DFT results

RuSi<sub>2</sub> (space group Cmce) | Boltzmann equation in r2SCAN | wave-like tunneling fraction of the lattice thermal conductivity at 300 K from the Boltzmann transport equation with r2SCAN: 2.38 % | max-to-min anisotropy ratio of the phonon thermal conductivity at 300 K from r²SCAN BTE calculations: 1.14 | r2SCAN BTE phonon thermal conductivity κ<sub>ph</sub> in the direction of poorest heat conduction at 300 K: 18.79 W m⁻¹ K⁻¹ | mean phonon Γ/ω (r2SCAN, 300 K): 0.4 % | directionally averaged lattice thermal conductivity κ<sub>L</sub> at 300 K from the r2SCAN phonon BTE: 19.93 W m⁻¹ K⁻¹
CaGe<sub>4</sub>O<sub>9</sub> (space group C2) | Boltzmann equation in r2SCAN | wave-like tunneling fraction of the lattice thermal conductivity at 300 K from the Boltzmann transport equation with r2SCAN: 8.66 % | max-to-min anisotropy ratio of the phonon thermal conductivity at 300 K from r²SCAN BTE calculations: 2.45 | r2SCAN BTE phonon thermal conductivity κ<sub>ph</sub> in the direction of poorest heat conduction at 300 K: 3.14 W m⁻¹ K⁻¹ | average phonon linewidth-to-frequency ratio at 300 K from the Boltzmann transport equation with r2SCAN: 1.92 % | directionally averaged lattice thermal conductivity κ<sub>L</sub> at 300 K from the r2SCAN phonon BTE: 4.74 W m⁻¹ K⁻¹ | r2SCAN orientationally averaged lattice thermal conductivity κ<sub>lat</sub> for 20 nm grains at 300 K: 2.46 W m⁻¹ K⁻¹
Os<sub>4</sub>ThB<sub>4</sub> (space group P4<sub>2</sub>/n) | Boltzmann equation in r2SCAN | wave-like tunneling fraction of the lattice thermal conductivity at 300 K from the Boltzmann transport equation with r2SCAN: 1.17 % | average phonon linewidth-to-frequency ratio at 300 K from the Boltzmann transport equation with r2SCAN: 0.73 %
wurtzite GaN | Boltzmann equation in r2SCAN | wave-like tunneling fraction of the lattice thermal conductivity at 300 K from the Boltzmann transport equation with r2SCAN: 0.02 % | max-to-min anisotropy ratio of the phonon thermal conductivity at 300 K from r²SCAN BTE calculations: 1.01 | r2SCAN BTE phonon thermal conductivity κ<sub>ph</sub> in the direction of poorest heat conduction at 300 K: 229.87 W m⁻¹ K⁻¹ | average phonon linewidth-to-frequency ratio at 300 K from the Boltzmann transport equation with r2SCAN: 0.17 % | orientationally averaged κ<sub>lat</sub> at 300 K from r2SCAN: 230.5 W m⁻¹ K⁻¹ [observed: thermal conductivity = 210 W/(m K) (300 K)]
InMg<sub>2</sub>PN<sub>4</sub> (space group Pmn2<sub>1</sub>) | Boltzmann equation in r2SCAN | wave-like tunneling fraction of the lattice thermal conductivity at 300 K from the Boltzmann transport equation with r2SCAN: 0.58 % | max-to-min anisotropy ratio of the phonon thermal conductivity at 300 K from r²SCAN BTE calculations: 1.34 | r2SCAN BTE phonon thermal conductivity κ<sub>ph</sub> in the direction of poorest heat conduction at 300 K: 25.15 W m⁻¹ K⁻¹ | average phonon linewidth-to-frequency ratio at 300 K from the Boltzmann transport equation with r2SCAN: 0.58 % | orientationally averaged κ<sub>lat</sub> at 300 K from r2SCAN: 30.7 W m⁻¹ K⁻¹
chalcopyrite InLiTe<sub>2</sub> (space group I-42d) | Boltzmann equation in r2SCAN+rVV10 | wave-like tunneling fraction of the lattice thermal conductivity at 300 K from the Boltzmann transport equation with r2SCAN: 1.54 % | max-to-min anisotropy ratio of the phonon thermal conductivity at 300 K from r²SCAN BTE calculations: 1.33 | r2SCAN BTE phonon thermal conductivity κ<sub>ph</sub> in the direction of poorest heat conduction at 300 K: 3.99 W m⁻¹ K⁻¹ | average phonon linewidth-to-frequency ratio at 300 K from the Boltzmann transport equation with r2SCAN: 1.32 % | directionally averaged lattice thermal conductivity κ<sub>L</sub> at 300 K from the r2SCAN phonon BTE: 4.43 W m⁻¹ K⁻¹
chalcopyrite CuAlSe2 (space group I-42d) | Boltzmann equation in r2SCAN | wave-like tunneling fraction of the lattice thermal conductivity at 300 K from the Boltzmann transport equation with r2SCAN: 1.96 % | max-to-min anisotropy ratio of the phonon thermal conductivity at 300 K from r²SCAN BTE calculations: 1.09 | r2SCAN BTE phonon thermal conductivity κ<sub>ph</sub> in the direction of poorest heat conduction at 300 K: 5.56 W m⁻¹ K⁻¹ | average phonon linewidth-to-frequency ratio at 300 K from the Boltzmann transport equation with r2SCAN: 1.75 % | orientationally averaged κ<sub>lat</sub> at 300 K from r2SCAN: 5.7 W m⁻¹ K⁻¹
Zn<sub>2</sub>BaO<sub>3</sub> (space group Immm) | Boltzmann equation in r2SCAN | wave-like tunneling fraction of the lattice thermal conductivity at 300 K from the Boltzmann transport equation with r2SCAN: 9.90 % | max-to-min anisotropy ratio of the phonon thermal conductivity at 300 K from r²SCAN BTE calculations: 1.10 | r2SCAN BTE phonon thermal conductivity κ<sub>ph</sub> in the direction of poorest heat conduction at 300 K: 3.90 W m⁻¹ K⁻¹ | mean phonon Γ/ω (r2SCAN, 300 K): 4.8 % | orientationally averaged κ<sub>lat</sub> at 300 K from r2SCAN: 4.07 W m⁻¹ K⁻¹
NaGaO2 (space group Pna21) | Boltzmann equation in r2SCAN+rVV10 | wave-like tunneling fraction of the lattice thermal conductivity at 300 K from the Boltzmann transport equation with r2SCAN: 4.41 % | max-to-min anisotropy ratio of the phonon thermal conductivity at 300 K from r²SCAN BTE calculations: 1.39 | r2SCAN BTE phonon thermal conductivity κ<sub>ph</sub> in the direction of poorest heat conduction at 300 K: 7.85 W m⁻¹ K⁻¹ | average phonon linewidth-to-frequency ratio at 300 K from the Boltzmann transport equation with r2SCAN: 1.74 % | directionally averaged lattice thermal conductivity κ<sub>L</sub> at 300 K from the r2SCAN phonon BTE: 9.45 W m⁻¹ K⁻¹
orthorhombic BaSi<sub>2</sub> (space group Pnma) | Boltzmann equation in r2SCAN | wave-like tunneling fraction of the lattice thermal conductivity at 300 K from the Boltzmann transport equation with r2SCAN: 7.00 % | lattice thermal conductivity anisotropy κ<sub>max</sub>/κ<sub>min</sub> at 300 K (r2SCAN): 1.22 | lowest directional κ<sub>L</sub> at 300 K (r2SCAN): 1.31 W m⁻¹ K⁻¹ | mean phonon Γ/ω (r2SCAN, 300 K): 2.4 % | directionally averaged lattice thermal conductivity κ<sub>L</sub> at 300 K from the r2SCAN phonon BTE: 1.44 W m⁻¹ K⁻¹ [observed: thermal conductivity = 1.55 W/(m K) (293 K, approximate)]
CdMg<sub>3</sub>Se<sub>4</sub> (space group P-43m) | Boltzmann equation in r2SCAN+rVV10 | wave-like tunneling fraction of the lattice thermal conductivity at 300 K from the Boltzmann transport equation with r2SCAN: 1.50 % | max-to-min anisotropy ratio of the phonon thermal conductivity at 300 K from r²SCAN BTE calculations: 1.00 | r2SCAN BTE phonon thermal conductivity κ<sub>ph</sub> in the direction of poorest heat conduction at 300 K: 8.50 W m⁻¹ K⁻¹ | average phonon linewidth-to-frequency ratio at 300 K from the Boltzmann transport equation with r2SCAN: 0.84 % | directionally averaged lattice thermal conductivity κ<sub>L</sub> at 300 K from the r2SCAN phonon BTE: 8.50 W m⁻¹ K⁻¹
SnSiTe3 (space group P-31m) | Boltzmann equation in r2SCAN+rVV10 | wave-like tunneling fraction of the lattice thermal conductivity at 300 K from the Boltzmann transport equation with r2SCAN: 4.61 % | average phonon linewidth-to-frequency ratio at 300 K from the Boltzmann transport equation with r2SCAN: 1.59 %
NaP<sub>2</sub> (space group C2/m) | Boltzmann equation in r2SCAN | wave-like tunneling fraction of the lattice thermal conductivity at 300 K from the Boltzmann transport equation with r2SCAN: 5.80 % | max-to-min anisotropy ratio of the phonon thermal conductivity at 300 K from r²SCAN BTE calculations: 5.47 | r2SCAN BTE phonon thermal conductivity κ<sub>ph</sub> in the direction of poorest heat conduction at 300 K: 1.27 W m⁻¹ K⁻¹ | average phonon linewidth-to-frequency ratio at 300 K from the Boltzmann transport equation with r2SCAN: 3.04 % | directionally averaged lattice thermal conductivity κ<sub>L</sub> at 300 K from the r2SCAN phonon BTE: 3.35 W m⁻¹ K⁻¹
Y<sub>2</sub>BaSe<sub>4</sub> (space group Pnma) | Boltzmann equation in r2SCAN | wave-like tunneling fraction of the lattice thermal conductivity at 300 K from the Boltzmann transport equation with r2SCAN: 9.00 % | max-to-min anisotropy ratio of the phonon thermal conductivity at 300 K from r²SCAN BTE calculations: 2.18 | r2SCAN BTE phonon thermal conductivity κ<sub>ph</sub> in the direction of poorest heat conduction at 300 K: 1.69 W m⁻¹ K⁻¹ | average phonon linewidth-to-frequency ratio at 300 K from the Boltzmann transport equation with r2SCAN: 1.20 % | orientationally averaged κ<sub>lat</sub> at 300 K from r2SCAN: 2.38 W m⁻¹ K⁻¹
Gd<sub>2</sub>Cl<sub>3</sub> (space group C2/m) | Boltzmann equation in r2SCAN | wave-like tunneling fraction of the lattice thermal conductivity at 300 K from the Boltzmann transport equation with r2SCAN: 3.12 % | mean phonon Γ/ω (r2SCAN, 300 K): 1.4 %
TiS<sub>2</sub> (space group Pnma) | Boltzmann equation in r2SCAN | wave-like tunneling fraction of the lattice thermal conductivity at 300 K from the Boltzmann transport equation with r2SCAN: 14.00 % | max-to-min anisotropy ratio of the phonon thermal conductivity at 300 K from r²SCAN BTE calculations: 2.53 | r2SCAN BTE phonon thermal conductivity κ<sub>ph</sub> in the direction of poorest heat conduction at 300 K: 2.13 W m⁻¹ K⁻¹ | average phonon linewidth-to-frequency ratio at 300 K from the Boltzmann transport equation with r2SCAN: 3.00 % | orientationally averaged κ<sub>lat</sub> at 300 K from r2SCAN: 3.74 W m⁻¹ K⁻¹ [observed: TiS2 (CdI2 type, P-3m1): thermal conductivity = 4 W/(m K) (polycrystal, 298 K, approximate value)]
Ga<sub>2</sub>Ag<sub>2</sub>SeS<sub>3</sub> (space group C2) | Boltzmann equation in r2SCAN | wave-like tunneling fraction of the lattice thermal conductivity at 300 K from the Boltzmann transport equation with r2SCAN: 15.00 % | max-to-min anisotropy ratio of the phonon thermal conductivity at 300 K from r²SCAN BTE calculations: 1.22 | r2SCAN BTE phonon thermal conductivity κ<sub>ph</sub> in the direction of poorest heat conduction at 300 K: 0.71 W m⁻¹ K⁻¹ | average phonon linewidth-to-frequency ratio at 300 K from the Boltzmann transport equation with r2SCAN: 4.00 % | directionally averaged lattice thermal conductivity κ<sub>L</sub> at 300 K from the r2SCAN phonon BTE: 0.79 W m⁻¹ K⁻¹
zircon-type VYO<sub>4</sub> | Boltzmann equation in r2SCAN | wave-like tunneling fraction of the lattice thermal conductivity at 300 K from the Boltzmann transport equation with r2SCAN: 5.00 % | max-to-min anisotropy ratio of the phonon thermal conductivity at 300 K from r²SCAN BTE calculations: 1.41 | r2SCAN BTE phonon thermal conductivity κ<sub>ph</sub> in the direction of poorest heat conduction at 300 K: 8.04 W m⁻¹ K⁻¹ | mean phonon Γ/ω (r2SCAN, 300 K): 1.9 % | directionally averaged lattice thermal conductivity κ<sub>L</sub> at 300 K from the r2SCAN phonon BTE: 9.13 W m⁻¹ K⁻¹ [observed: thermal conductivity = 9.6 W/(m K) (zircon, single crystal, along a, 300 K, undoped)]
BaTeS<sub>3</sub> (space group Pnma) | Boltzmann equation in r2SCAN+rVV10 | wave-like tunneling fraction of the lattice thermal conductivity at 300 K from the Boltzmann transport equation with r2SCAN: 22.91 % | max-to-min anisotropy ratio of the phonon thermal conductivity at 300 K from r²SCAN BTE calculations: 1.12 | r2SCAN BTE phonon thermal conductivity κ<sub>ph</sub> in the direction of poorest heat conduction at 300 K: 0.72 W m⁻¹ K⁻¹ | average phonon linewidth-to-frequency ratio at 300 K from the Boltzmann transport equation with r2SCAN: 5.90 % | directionally averaged lattice thermal conductivity κ<sub>L</sub> at 300 K from the r2SCAN phonon BTE: 0.75 W m⁻¹ K⁻¹
CaNb2O6 (space group P21/c) | Boltzmann equation in r2SCAN | wave-like tunneling fraction of the lattice thermal conductivity at 300 K from the Boltzmann transport equation with r2SCAN: 16.05 % | max-to-min anisotropy ratio of the phonon thermal conductivity at 300 K from r²SCAN BTE calculations: 1.79 | r2SCAN BTE phonon thermal conductivity κ<sub>ph</sub> in the direction of poorest heat conduction at 300 K: 3.40 W m⁻¹ K⁻¹ | average phonon linewidth-to-frequency ratio at 300 K from the Boltzmann transport equation with r2SCAN: 2.36 % | directionally averaged lattice thermal conductivity κ<sub>L</sub> at 300 K from the r2SCAN phonon BTE: 4.36 W m⁻¹ K⁻¹ | r2SCAN orientationally averaged lattice thermal conductivity κ<sub>lat</sub> for 20 nm grains at 300 K: 2.66 W m⁻¹ K⁻¹
TaFeCa<sub>2</sub>O<sub>6</sub> (space group P2<sub>1</sub>/m) | Boltzmann equation in r2SCAN | wave-like tunneling fraction of the lattice thermal conductivity at 300 K from the Boltzmann transport equation with r2SCAN: 15.75 % | average phonon linewidth-to-frequency ratio at 300 K from the Boltzmann transport equation with r2SCAN: 2.82 %
Sr5V3O12Cl (space group P63/m) | Boltzmann equation in r2SCAN | wave-like tunneling fraction of the lattice thermal conductivity at 300 K from the Boltzmann transport equation with r2SCAN: 53.36 % | max-to-min anisotropy ratio of the phonon thermal conductivity at 300 K from r²SCAN BTE calculations: 1.23 | r2SCAN BTE phonon thermal conductivity κ<sub>ph</sub> in the direction of poorest heat conduction at 300 K: 0.93 W m⁻¹ K⁻¹ | average phonon linewidth-to-frequency ratio at 300 K from the Boltzmann transport equation with r2SCAN: 7.04 % | directionally averaged lattice thermal conductivity κ<sub>L</sub> at 300 K from the r2SCAN phonon BTE: 1.00 W m⁻¹ K⁻¹ | r2SCAN orientationally averaged lattice thermal conductivity κ<sub>lat</sub> for 20 nm grains at 300 K: 0.837 W m⁻¹ K⁻¹
ZnHgMg<sub>2</sub>S<sub>4</sub> (space group I-42m) | Boltzmann equation in r2SCAN | wave-like tunneling fraction of the lattice thermal conductivity at 300 K from the Boltzmann transport equation with r2SCAN: 3.83 % | max-to-min anisotropy ratio of the phonon thermal conductivity at 300 K from r²SCAN BTE calculations: 1.48 | r2SCAN BTE phonon thermal conductivity κ<sub>ph</sub> in the direction of poorest heat conduction at 300 K: 2.94 W m⁻¹ K⁻¹ | average phonon linewidth-to-frequency ratio at 300 K from the Boltzmann transport equation with r2SCAN: 1.99 % | orientationally averaged κ<sub>lat</sub> at 300 K from r2SCAN: 3.89 W m⁻¹ K⁻¹
PbS2 (space group Fd-3m) | Boltzmann equation in r2SCAN | wave-like tunneling fraction of the lattice thermal conductivity at 300 K from the Boltzmann transport equation with r2SCAN: 10.48 % | max-to-min anisotropy ratio of the phonon thermal conductivity at 300 K from r²SCAN BTE calculations: 1.00 | r2SCAN BTE phonon thermal conductivity κ<sub>ph</sub> in the direction of poorest heat conduction at 300 K: 2.93 W m⁻¹ K⁻¹ | average phonon linewidth-to-frequency ratio at 300 K from the Boltzmann transport equation with r2SCAN: 4.02 % | orientationally averaged κ<sub>lat</sub> at 300 K from r2SCAN: 2.93 W m⁻¹ K⁻¹
Y3RuO6 (space group R-3) | Boltzmann equation in r2SCAN | wave-like tunneling fraction of the lattice thermal conductivity at 300 K from the Boltzmann transport equation with r2SCAN: 6.25 % | average phonon linewidth-to-frequency ratio at 300 K from the Boltzmann transport equation with r2SCAN: 1.69 %
Ag2Al2Te3Se (space group C2) | Boltzmann equation in r2SCAN+rVV10 | wave-like tunneling fraction of the lattice thermal conductivity at 300 K from the Boltzmann transport equation with r2SCAN: 8.31 % | max-to-min anisotropy ratio of the phonon thermal conductivity at 300 K from r²SCAN BTE calculations: 1.25 | r2SCAN BTE phonon thermal conductivity κ<sub>ph</sub> in the direction of poorest heat conduction at 300 K: 0.98 W m⁻¹ K⁻¹ | average phonon linewidth-to-frequency ratio at 300 K from the Boltzmann transport equation with r2SCAN: 3.57 % | directionally averaged lattice thermal conductivity κ<sub>L</sub> at 300 K from the r2SCAN phonon BTE: 1.11 W m⁻¹ K⁻¹
ZnCdS<sub>2</sub> (space group P-4m2) | Boltzmann equation in r2SCAN | wave-like tunneling fraction of the lattice thermal conductivity at 300 K from the Boltzmann transport equation with r2SCAN: 0.43 % | max-to-min anisotropy ratio of the phonon thermal conductivity at 300 K from r²SCAN BTE calculations: 1.08 | r2SCAN BTE phonon thermal conductivity κ<sub>ph</sub> in the direction of poorest heat conduction at 300 K: 13.32 W m⁻¹ K⁻¹ | mean phonon Γ/ω (r2SCAN, 300 K): 1.1 % | directionally averaged lattice thermal conductivity κ<sub>L</sub> at 300 K from the r2SCAN phonon BTE: 14.03 W m⁻¹ K⁻¹
InSbP<sub>4</sub>O<sub>14</sub> (space group Pna2<sub>1</sub>) | Boltzmann equation in r2SCAN | wave-like tunneling fraction of the lattice thermal conductivity at 300 K from the Boltzmann transport equation with r2SCAN: 39.13 % | average phonon linewidth-to-frequency ratio at 300 K from the Boltzmann transport equation with r2SCAN: 3.66 %
InMg<sub>2</sub>CuSe<sub>4</sub> (space group Cm) | Boltzmann equation in r2SCAN+rVV10 | wave-like tunneling fraction of the lattice thermal conductivity at 300 K from the Boltzmann transport equation with r2SCAN: 2.42 % | max-to-min anisotropy ratio of the phonon thermal conductivity at 300 K from r²SCAN BTE calculations: 1.32 | r2SCAN BTE phonon thermal conductivity κ<sub>ph</sub> in the direction of poorest heat conduction at 300 K: 3.43 W m⁻¹ K⁻¹ | average phonon linewidth-to-frequency ratio at 300 K from the Boltzmann transport equation with r2SCAN: 2.35 % | directionally averaged lattice thermal conductivity κ<sub>L</sub> at 300 K from the r2SCAN phonon BTE: 3.98 W m⁻¹ K⁻¹
CdZn2O3 (space group Cc) | Boltzmann equation in r2SCAN+rVV10 | wave-like tunneling fraction of the lattice thermal conductivity at 300 K from the Boltzmann transport equation with r2SCAN: 2.48 % | max-to-min anisotropy ratio of the phonon thermal conductivity at 300 K from r²SCAN BTE calculations: 1.20 | r2SCAN BTE phonon thermal conductivity κ<sub>ph</sub> in the direction of poorest heat conduction at 300 K: 8.23 W m⁻¹ K⁻¹ | average phonon linewidth-to-frequency ratio at 300 K from the Boltzmann transport equation with r2SCAN: 1.07 % | directionally averaged lattice thermal conductivity κ<sub>L</sub> at 300 K from the r2SCAN phonon BTE: 9.16 W m⁻¹ K⁻¹
Ga<sub>2</sub>Mg<sub>2</sub>S<sub>5</sub> (space group P-3m1) | Boltzmann equation in r2SCAN+rVV10 | wave-like tunneling fraction of the lattice thermal conductivity at 300 K from the Boltzmann transport equation with r2SCAN: 1.84 % | ratio of the largest to the smallest principal lattice thermal conductivity at 300 K in r2SCAN with van der Waals interactions: 9.5 | r2SCAN BTE phonon thermal conductivity κ<sub>ph</sub> in the direction of poorest heat conduction at 300 K: 1.49 W m⁻¹ K⁻¹ | mean phonon Γ/ω (r2SCAN+vdW, 300 K): 1.4 % | directionally averaged lattice thermal conductivity κ<sub>L</sub> at 300 K from the r2SCAN phonon BTE: 9.91 W m⁻¹ K⁻¹
SbO2F (space group Cc) | Boltzmann equation in r2SCAN | wave-like tunneling fraction of the lattice thermal conductivity at 300 K from the Boltzmann transport equation with r2SCAN: 2.00 % | max-to-min anisotropy ratio of the phonon thermal conductivity at 300 K from r²SCAN BTE calculations: 1.89 | r2SCAN BTE phonon thermal conductivity κ<sub>ph</sub> in the direction of poorest heat conduction at 300 K: 9.66 W m⁻¹ K⁻¹ | average phonon linewidth-to-frequency ratio at 300 K from the Boltzmann transport equation with r2SCAN: 2.00 % | orientationally averaged κ<sub>lat</sub> at 300 K from r2SCAN: 12.98 W m⁻¹ K⁻¹